Computed values

crystal, space group, case, theory, remark, result, experiment
Ag3InAl2Se6, I-4, -, DFT (r2SCAN), -, electron effective mass 0.14 m_e, -
Rb3TeO3F3, R3, -, hybrid DFT (HSE06), -, calculated band gap 4.67 eV, -
tetragonal SrCu₂, I4₁/amd, -, DFT (PBEsol), -, resistivity at 300 K 12.3 μΩ cm, -
rhombohedral Ga₄Al₂BP₇, R3m, -, DFT (r2SCAN), -, calculated smallest direct gap 0.955 eV, -
In4GaPAs4, Imm2, -1.6% uniaxial strain along [010], BEEF-vdW, -, volume 28.0 Å³/atom, -
triclinic LiOsCl₆, P1̄, -, DFT (r2SCAN), -, hole mass (harmonic mean over directions) 1.914 m_e; shear modulus (Hill average) 11.51 GPa; Young's modulus (Hill average) 28.56 GPa; highest zone-centre vibration of the computed cell 373.0 cm⁻¹; largest spin moment on one atom 1.737 μB; Poisson's ratio (Hill average) 0.241, -
tetragonal W₃Fe₅, P4/mmm, at 1.5 GPa, DFT (r2SCAN), without LO-TO splitting, highest zone-center phonon 313 cm-1, -
hexagonal ZrNbN₂, P6̄, lattice fixed to that of ZrWN₂, SCAN+rVV10, -, density of states within about 0.4 eV of the Fermi level 0.391 states/eV per atom, -
monoclinic Zr₅W, C2/m, -, BEEF-vdW, -, density of states within about 0.2 eV of the Fermi level 1.380 states/eV per atom, -
orthorhombic In₂AlGaNSb₃, Pmm2, -, rMS-RPBEl, doubtful: the cell and its end members may not have kept one structure, energy of mixing from In2Al2NSb3 and In2Ga2NSb3 in the Pmm2 structure 39.50 meV/atom, -
rhombohedral ZnHOF, R3m, R3m symmetry prior to optimization, SevenNet-0 (machine-learned potential), -, volume 10.6 Å³/atom, ZnHOF (Pnma): volume 9.38 Å³/atom (diffraction)
hexagonal CsAlSi, P6̄m2, -, hybrid DFT (HSE06), -, calculated band gap 0.53 eV, -
tetragonal Tl₂SnTe, I4̄2d, -, PBEsol+D3, -, formation energy 0.06 eV/atom, -
triclinic Hf₂Te₂SeS₇, P1, -, r2SCAN+D3(BJ), -, density 5.272 g/cm³; mean distance to the nearest neighbour 2.564 Å; lattice constant a 6.984 Å; lattice constant b 7.038 Å; lattice constant c 7.427 Å; mean distance from Se to its 3 nearest neighbours 2.736 Å, -
tetragonal YBiO₄, I4₁/amd, -, DFT (LDA), doubtful, mean electronic relative permittivity 5.586; long-wavelength refractive index (mean over directions) 2.363, -
MgAgZn2Se4, I-42m, -, DFT (r2SCAN), -, formation energy -0.72 eV/atom, -
rhombohedral SnZrCl₆, R3̄, lattice fixed to that of SnZrBr₆, DFT (r2SCAN), -, calculated band gap 2.69 eV, -
rhombohedral ScY₂P, R3̄m, -, TPSS, -, volume 27.3 Å³/atom, -
orthorhombic Zr₂TiNb₆, Fmmm, at 3 GPa, PET-MAD-S 1.6 (machine-learned potential), without LO-TO splitting, highest zone-center phonon 182 cm-1, -
tetragonal BeHg₂Zn₂Se₅, I4̄m2, [100] axis strained uniaxially by +1.2%, DFT (PBEsol), without LO-TO splitting, highest zone-center phonon 463 cm-1, -
Cs2SeF2Cl4, I4/mmm, +0.75% uniaxial strain along [110], hybrid DFT (HSE06), -, volume 30.6 Å³/atom, -
tetragonal ZrTa₃Si₄Te₄, I4mm, (001)-plane biaxial strain: -1.2%, r2SCAN+D3(BJ), -, "density of states within about 0.4 eV of the Fermi level 0.348 states/eV per atom; energy relative to the unstrained cell 4.333 meV/atom; mean in-plane stress, positive in tension -2.792 GPa", -
hexagonal Mn₅Rh, P6̄2m, -, MACE-MPA-0 (machine-learned potential), -, volume 11.6 Å³/atom, -
monoclinic Ga₄NP₂As, Cm, -, DFT (PBEsol), without LO-TO splitting, highest zone-center phonon 560 cm-1, -